First-principles data

RbO (Cmce) was studied in HSE06 hybrid DFT, where its theoretical VBM–CBM gap equals 3.60 eV. Within r2SCAN meta-GGA, alpha-FeSi2 is found to have a reflectance at 589 nm of 46.16 %, a real refractive index (589 nm) of 4.026, an absorption index k at 589 nm of 2.157, a real refractive index (193 nm) of 2.421 and an absorption index k at 193 nm of 3.164. In the lab, FeSi2 (phase not stated) shows a refractive index of 5.5 (at 1000 nm, 298 K, approximate). Within MACE-MPA-0 (machine-learned potential), RhSiS (P21/c) is found to have a G_VRH of 44.56 GPa, a Young's modulus (Voigt–Reuss–Hill average) of 116.3 GPa, a highest zone-center phonon frequency of the computed cell of 317.2 cm^-1, a Hill-averaged Poisson ratio of 0.304, a longitudinal acoustic velocity (polycrystalline average) of 5.298 km s⁻¹ and a speed of sound (shear waves, polycrystal) of 2.809 km s⁻¹. WMnO4 (Cmcm) was studied in PBEsol+U (remark: not the ground state), where its largest atomic spin magnetic moment equals 4.619 μ_B. Measurements on WMnO4 (wolframite, monoclinic P2/c) find an ordered moment of 4.5 μB (for Mn, 9 K, neutron diffraction). Within r2SCAN meta-GGA, AgRhCo (Pmm2) (remark: doubtful: it includes the strain energy of another functional's geometry) is found to have a ΔHf of 0.18 eV atom⁻¹. HfZrTi2Ge8 (Pmm2) (1 + 1 superlattice) was studied in PET-MAD-S 1.6 (machine-learned potential), where its ΔHf equals -0.47 eV atom⁻¹. Rh3Ir (P63/mmc) was studied in r2SCAN meta-GGA, where its volume equals 13.9 Å^3/atom. Within DFT-LDA, a sheet of Ca2In2S5 is found to have a valence band maximum below the vacuum level of 5.76 eV.